AlCu<sub>3</sub> (P-6m2, hexagonal) (same cell size and shape as NiCu<sub>3</sub>) was studied in PBEsol, where its phonon-limited resistivity at 300 K equals 2.5 μΩ cm. Within r²SCAN, rock-salt ScS (Fm-3m) (at 2 GPa) is found to have a phonon-limited resistivity at 300 K of 33.1 μΩ cm. Experiment gives ScS (Fm-3m) at ambient pressure a resistivity of 20 μΩ cm (300 K). Within PBEsol, NbGa<sub>3</sub> (I4/mmm, tetragonal) (+1.5% (001) biaxial strain) is found to have a phonon-limited resistivity at 300 K of 25.9 μΩ cm. Within r²SCAN, Ti (Fm-3m) (-0.8% biaxial strain in the (111) plane) is found to have a phonon-limited resistivity at 300 K of 38.8 μΩ cm. In the lab, unstrained Ti (P63/mmc) shows a resistivity of 42 μΩ cm (293 K, handbook value). cubic zirconium monocarbide (under +1.12% shear between [110] and [001]) was studied in PBEsol, where its phonon-limited resistivity at 300 K equals 16.2 μΩ cm. Measurements on unstrained ZrC (Fm-3m) find a resistivity of 63 μΩ cm (298 K). fluorite-type AuGa<sub>2</sub> was studied in PBEsol, where its phonon-limited resistivity at 300 K equals 9.6 μΩ cm. Experiment gives it a resistivity of 12.9 μΩ cm (293 K, quoted from Jan and Pearson). Within r²SCAN, B1 scandium monophosphide is found to have a phonon-limited resistivity at 300 K of 15.9 μΩ cm. Within PBEsol, TiTaCu<sub>2</sub> (Pmmm, orthorhombic) is found to have a phonon-limited resistivity at 300 K of 20.8 μΩ cm. Nb2AlC MAX phase (P63/mmc) (-1.5% biaxial strain in the (10-10) plane) was studied in PBEsol, where its phonon-limited resistivity at 300 K equals 15.1 μΩ cm. Experiment gives unstrained Nb2AlC (P63/mmc) a resistivity of 39 μΩ cm (295 K). C15 HfW<sub>2</sub> (Fd-3m, cubic) (-1% uniaxial strain parallel to [111]) was studied in PBEsol, where its phonon-limited resistivity at 300 K equals 10.9 μΩ cm. Within PBEsol, B2 rhodium aluminide (pressure: 1.5 GPa) is found to have a phonon-limited resistivity at 300 K of 4.2 μΩ cm. AlB2-type titanium diboride (pressure: 1.5 GPa) was studied in r²SCAN, where its phonon-limited resistivity at 300 K equals 6.7 μΩ cm. Experimentally, TiB2 (P6/mmm) at ambient pressure has a resistivity of 6.6 μΩ cm (single crystal, 298 K). elemental rubidium (Im-3m, cubic) (pressure: 6 GPa) was studied in PBEsol, where its phonon-limited resistivity at 300 K equals 9.0 μΩ cm. Measurements on Rb (Im-3m) at ambient pressure find a resistivity of 12.1 μΩ cm (293 K). vanadium mononitride (P-62m, hexagonal) was studied in PBEsol, where its phonon-limited resistivity at 300 K equals 18.7 μΩ cm. Measurements on VN (NaCl type, Fm-3m) find a resistivity of 85.9 μΩ cm (298 K). Within r²SCAN, α-calcium metal (-1.5% (001) biaxial strain) is found to have a phonon-limited resistivity at 300 K of 6.1 μΩ cm. Measurements on unstrained Ca (Fm-3m) find a resistivity of 3.42 μΩ cm (298 K). Within r²SCAN, δ-Al<sub>3</sub>Ni<sub>2</sub> (P-3m1, trigonal) is found to have a phonon-limited resistivity at 300 K of 5.0 μΩ cm. Within r²SCAN, Ru<sub>3</sub>Cu (P-6m2, hexagonal) is found to have a phonon-limited resistivity at 300 K of 10.3 μΩ cm. SiRuGe (P4/nmm) was studied in PBEsol, where its phonon-limited resistivity at 300 K equals 30.0 μΩ cm. L12 Pt<sub>3</sub>In (Pm-3m, cubic) was studied in PBEsol, where its phonon-limited resistivity at 300 K equals 20.0 μΩ cm. HfNbN<sub>2</sub> (P-6m2, hexagonal) (same cell size and shape as HfWN<sub>2</sub>) was studied in r²SCAN (remark: doubtful), where its phonon-limited resistivity at 300 K equals 36.2 μΩ cm. Mg<sub>3</sub>InC (Pm-3m, cubic) was studied in PBEsol, where its phonon-limited resistivity at 300 K equals 9.9 μΩ cm. AlB2-type magnesium diboride (+0.8% uniaxial strain parallel to [0001]) was studied in PBEsol, where its phonon-limited resistivity at 300 K equals 6.0 μΩ cm. As measured, unstrained MgB2 (P6/mmm) has a resistivity of 9.6 μΩ cm (polycrystal, 300 K). Within r²SCAN, fluorite-type LaH2 (Fm-3m) (+2% biaxial strain in the (001) plane) is found to have a phonon-limited resistivity at 300 K of 23.0 μΩ cm. In experiments on unstrained LaH2 (Fm-3m), the resistivity is 30 μΩ cm (295 K). ZrTiN (P4/nmm, tetragonal) was studied in PBEsol, where its phonon-limited resistivity at 300 K equals 47.3 μΩ cm.